Simulation summary

We ran DFT (PBEsol) on the (001) face of pyrite-type platinum dibismuthide (slab thickness = 10.1 Å) and found that its average nearest-neighbor distance ⟨dNN⟩ is 2.723 Å, its slab thickness between the outermost nuclei is 8.189 Å and its shortest interatomic distance d_min is 2.710 Å.
When the (110) face of BeCo in Pm3̄m (slab thickness = 14.5 Å) is calculated with LDA (VWN), the electronic DOS in a window of about ±0.2 eV centered on the Fermi energy is 1.019 states/eV per atom, the spin polarization near the Fermi level is -45.58 % and the largest on-site spin moment is 0.791 μ_B.
We ran PET-OMat-S+D3(BJ) (machine-learned potential) on a sheet of ZrSnS2Se2 in Pm (1 layer) and found that its cleavage energy Ecl is 0.36 J m-2.
We ran DFT (PBE) on a neutral missing tin atom in SnSi₂ in Cm (Sn-rich limit, 30-atom supercell) and found that its ΔEf is 3.22 eV.
When ordered Ba₀.₅Sr₀.₅HfO₃ in Cmcm is calculated with HSE06 hybrid DFT, the calculated band gap is 5.36 eV.
We ran DFT (PBEsol) on silicon incorporated on the aluminum sublattice (next to 8 Al and 4 Ga) in ordered Ga₀.₂₅Al₀.₇₅ in Cmmm (1/24 substitution) and found that its a is 5.641 Å, its unit-cell edge length b is 8.195 Å, its unit-cell parameter c is 2.828 Å, its mean dopant-site bond length (CN = 12) is 2.842 Å and its atomic volume change ΔΩ/Ω0 is -0.350 %.
We ran r2SCAN meta-GGA on Mn₂CdSi in P4/mmm and found that its electronic DOS in a window of about ±0.4 eV centered on the Fermi energy is 0.490 states/eV per atom, its spin polarization near the Fermi level is -29.97 % and its largest on-site spin moment is 2.715 μ_B.
We ran DFT (PBE) on InP in P63/mmc and found that its enthalpy of formation is 0.07 eV/atom. Experiment gives InP (F-43m) a formation enthalpy of -75 kJ/mol (298 K, thermochemical tables).
When ZrNbC₂ in P4/mmm is calculated with DFT (PBE), the a is 3.248 Å and the unit-cell parameter c is 4.585 Å.
When the (010) face of TaIrSi in Pnma (slab thickness = 7.6 Å) is calculated with DFT (PBE), the electronic DOS in a window of about ±0.2 eV centered on the Fermi energy is 0.683 states/eV per atom.
When a sheet of Janus SnSSe in P3m1 (3 layers) is calculated with r2SCAN+D3(BJ) (remark: doubtful), the CBM depth below vacuum is 5.74 eV.
When PdAu in P6̄m2 is calculated with EAM (force field), the cell volume per atom is 15.9 Å³ per atom.
We ran SevenNet-0 (machine-learned potential) on CoAgSi₄ in R3̄m (remark: doubtful: it relaxed to a cell whose proportions differ from the given one's by over 8%) and found that its cell volume per atom is 15.4 Å³ per atom.
We ran GFN1-xTB (tight binding) on a neutral missing germanium atom (site 2 of 4) in ordered Ge₀.₇Si₀.₃ in Imm2 (supercell size: 30 atoms) and found that its calculated HOMO-LUMO gap is 0.000 eV.
When a (100) thin film of CsNa₂BO₃ (about 9 Å thick, with selenium in place of the outermost oxygen) is calculated with r2SCAN meta-GGA, the CBM depth below vacuum is 1.35 eV.
When the (110) face of Ba₂CaMoO₆ in Fm3̄m (slab thickness = 9.0 Å) is calculated with PET-MAD-S 1.6+D3(BJ) (machine-learned potential), the E_surf is 1.32 J m-2.
We ran r2SCAN meta-GGA on the (001) face of galena (lead(II) sulfide) in Fm3̄m (slab thickness = 18.0 Å) and found that its E_surf is 0.22 J m-2.
We ran PET-OMat-S+D3(BJ) (machine-learned potential) on a neutral Ga-on-S antisite in In3GaSe3S in P3m1 (32-atom cell, from the pure elements) and found that its ΔEf is 2.23 eV.
When the (100) face of TiFe₃Co₂ in Cmmm (slab thickness = 8.0 Å) is calculated with AM05 (remark: doubtful), the electronic DOS in a window of about ±0.2 eV centered on the Fermi energy is 0.910 states/eV per atom, the spin polarization near the Fermi level is -43.27 % and the largest on-site spin moment is 2.652 μ_B.
We ran DFT (PBE) on a neutral missing oxygen atom (site 4 of 4) in magnesium orthogermanate (Mg₂GeO₄) in Imma (vs. pure elements, 28 atoms/cell) and found that its ΔEf is 4.05 eV.
When the (101) face of Zr₂Ni in I4/mcm (slab thickness = 8.0 Å) is calculated with r2SCAN meta-GGA (remark: doubtful: it includes the strain energy of another functional's geometry), the E_surf is 1.85 J m-2.
When TaW₂Mo in C2/c is calculated with EAM (force field), the cell volume per atom is 16.3 Å³ per atom.
We ran DFT (PBEsol) on indium incorporated on the silicon sublattice (next to 3 Ge, 5 Mo and 2 Si) in ordered MoGe₀.₅Si₁.₅ in Amm2 (8.33% In substitution) and found that its electronic DOS in a window of about ±0.4 eV centered on the Fermi energy is 0.204 states/eV per atom.
We ran DFT (PBE) on the (100) face of TiCoSi in Pnma (slab thickness = 6.1 Å) and found that its work function is 4.61 eV.